Calculated properties

MACE-MPA-0 (machine-learned potential) gives InPO4 (space group I-4) an elastic tensor component C44 of 12.25 GPa, a Poisson's ratio (Hill) of 0.224, a longitudinal acoustic velocity (polycrystalline average) of 3.283 km s⁻¹, a transverse elastic wave velocity in the polycrystal of 1.958 km s⁻¹ and a θ_D from elastic constants of 243.6 K.
r2SCAN predicts that orthorhombic scandium hafnium nitride Sc2HfN3 (space group Immm, No. 71) (remark: without LO-TO splitting) has a highest optical phonon frequency at Γ of 576 cm-1.
PBEsol gives orthorhombic Eu-Ni-Zn-Al compound EuNiZnAl2 (space group Fmm2, No. 42) a lattice constant a of 5.787 angstrom, a unit-cell edge length b of 5.806 angstrom, a lattice parameter c of 10.61 angstrom, a ρ of 6.147 g/cm3, a mean nearest-neighbour distance of 2.535 angstrom and an average nearest-neighbor distance around Ni (CN = 5) of 2.398 angstrom.
PBEsol predicts that monoclinic Hf-Zr-Ir-Pt compound Hf2ZrIr6Pt3 (space group C2/m, No. 12) (-0.75% biaxial strain in the (001) plane) has a lowest optical phonon frequency at Γ (imaginary shown as negative) of 92.17 cm-1.
optB88-vdW predicts that MgRuGa (space group Pmmm) has an atomic volume of 18.3 Å³ per atom.
SCAN predicts that orthorhombic titanium molybdenum silicide Ti3MoSi2 (space group Cmmm, No. 65) (remark: doubtful: it includes the strain energy of another functional's geometry) has a ΔE_f of -0.57 eV atom⁻¹.
PBEsol gives tetragonal Pt-Ag-Ga compound Pt2AgGa (space group P4/mmm, No. 123) an atomic volume of 15.1 Å³ per atom.
PBEsol gives tetragonal Ti-Ni-Li compound TiNi3Li2 (space group P4/mmm, No. 123) an atomic volume of 11.6 Å³ per atom.
LAK gives hexagonal Sc-In-Al compound Sc4InAl (space group P-6m2, No. 187) a near-Fermi-level density of states (DOS, window half-width ≈ 0.2 eV) of 1.222 states/eV per atom.
HSEsol predicts that tetragonal V-Rh compound V8Rh (space group I4/mmm, No. 139) (+2.4% uniaxial strain along [001]) has an atomic volume of 12.8 Å³ per atom.
r2SCAN gives trigonal BaGe2 (barium digermanide) (space group P-3m1, No. 164) (on the lattice of BaSi2) a mean nearest-neighbour distance of 2.756 angstrom and a ⟨d⟩ from the Ge site to its 3 NNs of 2.518 angstrom.
HSE06 gives In3AlN3P (space group Cm) a computed bandgap energy of 1.03 eV.
HSE06 gives rhombohedral Ta-W compound Ta2W5 (space group R-3m, No. 166) a lowest optical phonon frequency at Γ (imaginary shown as negative) of 138.8 cm-1.
PBEsol gives rhombohedral sodium lutetium iodide Na3LuI6 (space group R3, No. 146) a ΔE_f of -1.46 eV atom⁻¹.
PBEsol gives tetragonal Ga2AlBAs4 (space group P-42m, No. 111) a transverse elastic wave velocity in the polycrystal of 3.224 km s⁻¹ and a θ_D from elastic constants of 390.8 K.
vdW-DF-C09 predicts that tetragonal BaMgPF (space group P4/nmm, No. 129) has an atomic volume of 21.8 Å³ per atom.
HISS gives monoclinic Lu-Pt-Al-Ga compound Lu4Pt4AlGa (space group C2/m, No. 12) an atomic volume of 19.9 Å³ per atom.
PET-OMAD-S (machine-learned potential) gives PbCdSnSe3 (space group P3m1) a G_VRH of 22.96 GPa, a VRH Young's modulus of 60.47 GPa, an elastic tensor component C11 of 81.83 GPa, an elastic tensor component C12 of 39.58 GPa, an elastic tensor component C13 of 43.19 GPa and an elastic tensor component C33 of 79.96 GPa.
r2SCAN gives orthorhombic Pb2Sb2O4BrCl (space group Amm2, No. 38) (+1.6% uniaxial strain along [001]) a longest center-to-vertex distance in the Cl coordination polyhedron of 3.812 angstrom and a mean lateral strain ε_lat of -0.294 %.
PET-MAD-S 1.6 (machine-learned potential) gives tetragonal Cs-Cd-Bi compound CsCdBi (space group P4/nmm, No. 129) a ΔE_f of -0.46 eV atom⁻¹.
PET-OMAD-S (machine-learned potential) gives Mg2V2Zr (space group I4/mmm) (remark: not the ground state) a ΔE_f of 0.36 eV atom⁻¹.
HSE06 gives Tl2PdO2 (space group Cmc21) (remark: doubtful: it relaxed to a cell whose proportions differ from the given one's by over 8%) an effective mass of electrons of 0.33 m₀.
PBEsol gives monoclinic cesium gallium scandium oxide Cs2GaScO4 (space group P2/m, No. 10) an effective mass of electrons of 0.44 m₀.
PBEsol predicts that monoclinic Ga4Se3STe2 (space group Cm, No. 8) has an effective mass of electrons of 0.33 m₀.
GFN1-xTB (tight binding) predicts that trigonal NbMoSSe3 (space group P3m1, No. 156) (remark: doubtful: it relaxed to a cell whose proportions differ from the given one's by over 8%) has a near-Fermi-level density of states (DOS, window half-width ≈ 0.2 eV) of 0.781 states/eV per atom.
HISS predicts that LiMgPdSn-type MnCoNiAl has a net spin moment of 1.35 μB per atom. As measured, MnCoNiAl (alloy, Pm-3m) has a saturation moment per atom of 1.175 μB (5 K, magnetisation isotherm to 50 kOe).
HSE06 gives tetragonal MgAg2SiSe4 (space group I-42m, No. 121) (+3% uniaxial strain along [001]) a lattice constant a of 5.715 angstrom, a lattice parameter c of 12.51 angstrom, a ρ of 4.745 g/cm3, a mean nearest-neighbour distance of 2.428 angstrom, a distance from selenium to the closest atom in its first coordination shell of 2.291 angstrom and a longest center-to-vertex distance in the Se coordination polyhedron of 2.677 angstrom.
PBEsol gives CdGaAsSe (space group R3m) (remark: doubtful: the gap is so narrow that the bands may be crossed or inverted) a computed bandgap energy of 0.13 eV.
WC gives Pb2SiO4 (space group I4/mmm) (remark: without LO-TO splitting) a highest optical phonon frequency at Γ of 650 cm-1.
PBEsol predicts that monoclinic CsLiSnBr2Cl4 (space group C2, No. 5) has a low-frequency dielectric constant of 6.5.
HSE06 gives cubic Ca-Mg-Zn-Al compound CaMgZnAl (space group F-43m, No. 216) (at 3 GPa) (remark: without LO-TO splitting) a highest optical phonon frequency at Γ of 276 cm-1.
LC-ωPBE gives tetragonal Tl2SBr2Cl4 (space group I4/mmm, No. 139) a θ_D from elastic constants of 141.8 K.